Benchmark for La2Co2O3Se2 (I4/mmm)

Volume
- measured: 16.95 Å³/atom (diffraction)
- measured: 16.84 Å³/atom (300 K, diffraction)
- measured: 16.73 Å³/atom (10 K, diffraction)
- calculated, r²SCAN: 16.97 Å³/atom

Band gap
- measured: 1.4 eV (optical gap, powder, absorption onset)
- calculated, HSE06: 2.71 eV
- calculated, r²SCAN: 0.30 eV